With HSE, we obtain for Na2Sn(SO4)2 (R-3m) a calculated band gap of 5.2 eV.

With r²SCAN, we obtain for Zr3NbC2N2 (R-3m) a ΔH_f of -1.4 eV atom⁻¹.

With DFT-LDA, we obtain for Zr3Al3C5 (P63/mmc) a density ρ of 5.32 g/cc, an energy above the convex hull of competing phases of -3 meV per atom and a DOS(E_F) of 0.09 per eV per atom. Experimentally, it has a density of 5.02 g/cm³ (ceramic).

Calculations on a neutral Cu monovacancy (v(Cu)) in sulvanite-type Cu3VTe4 with r²SCAN yield a change in net spin moment caused by a single vacancy of 0.00 Bohr magnetons.

With r2SCAN+rVV10, we obtain for a (110) slab of SrGa2B2O7 (Cmcm) a surface energy σ of 1.2 J/m^2.

With r2SCAN+rVV10, we obtain for the (114) surface of tetragonal CsPb2Cl5 (I4/mcm) a surface energy σ of 0.3 J/m^2.

Calculations on Cs3ZnBr5 (I4/mcm) with r2SCAN+rVV10 yield a magnetization M of 0.0 μB/atom.

Calculations on ordered SnSe0.5S0.5 (Pmc21) with DD-r2SCANH with spin-orbit coupling yield a calculated band gap of 0.9 eV.

With r2SCAN+rVV10, we obtain for ScIn2Se4 (R-3m) an average volume per atom of 27 Å^3/atom.

Calculations on Pt2Se3 (R-3m) with vdW-DF-cx yield a magnetization M of 0.0 μB/atom.

Calculations on a (101) slab of Ag4ZnGa (Pnma) with RPBE yield a surface energy σ of 0.6 J/m^2.

With r²SCAN, we obtain for Mn2Pd3 (Cmmm) (elements: metals) a lowest formation energy of an A_B + B_A antisite defect pair of -0.06 eV.

With HSE, we obtain for NaGe2N3 (Cmc21) a magnetization M of 0.0 μB/atom.

With r²SCAN, we obtain for a neutral Mo monovacancy (V(Mo)) in GdMoO4Cl (C2/m) (Mo-rich) an E_form of 11.7 eV.

With TASK, we obtain for spinel MgRh2O4 a TASK-calculated energy separation between the lowest direct gap and the fundamental gap of 0.00 eV.

With r²SCAN, we obtain for a (100) slab of orthorhombic LaLuO3 a χ (semilocal DFT) of 0.92 eV and an ionisation energy I at the semilocal level of 5.57 eV.

Calculations on Dy4HgSe2 (Cmcm) with r2SCAN+rVV10 yield an average volume per atom of 26 Å^3/atom.

With r²SCAN, we obtain for HfTi2Ge (Cmcm) a density ρ of 8.14 g/cc, an energy above the convex hull of competing phases of -1 meV per atom, a cohesive energy (E_coh) of 5.46 eV atom⁻¹ and a DOS(E_F) of 0.69 per eV per atom.

Calculations on LuCuO3 (Pnma) (pH: 7) with a Pourbaix diagram (r2SCAN+U, with tabulated energies of ions and oxides) yield an aqueous decomposition free energy ΔG_pbx at 1.23 V and pH 7 of 0.16 eV atom⁻¹, a fraction of non-O, non-H atoms dissolved or released as gas at pH 7 and 1.23 V of 50 % and a PBR based on oxygen-containing solid products (pH 7, 1.23 V) of 0.4.

Calculations on NaGaO2 (R-3m) with HSE yield a calculated E_g^dir of 5.23 eV, a calculated E_gap with SO coupling of 5.01 eV, a density ρ of 5.06 g/cc and an energy above the convex hull of competing phases of 51 meV per atom. When NaGaO2 (β-NaFeO2 type, Pna21) is measured, the density is 3.91 g/cm³.

With r²SCAN, we obtain for ordered Mg0.25Cd0.75S (P-43m) a magnetization M of 0.0 μB/atom.

Calculations on CdSe (P63mc) with r2SCAN+rVV10, averaged at 300 K yield an average effective mass of holes of 1.13 m₀. Experiment gives CdSe (wurtzite, P63mc) a hole mass of 0.63 m_e (density-of-states, valence band v1).

Calculations on Ag2MgSiTe4 (I-42m) with derived from a search for surface states (r2SCAN+rVV10) yield a semi-local surface gap normalised to the bulk value, E_g,surf/E_g,bulk of 100 %.

With r²SCAN, we obtain for Fe13Pt3 (Amm2) a ΔH_f of -0.1 eV atom⁻¹.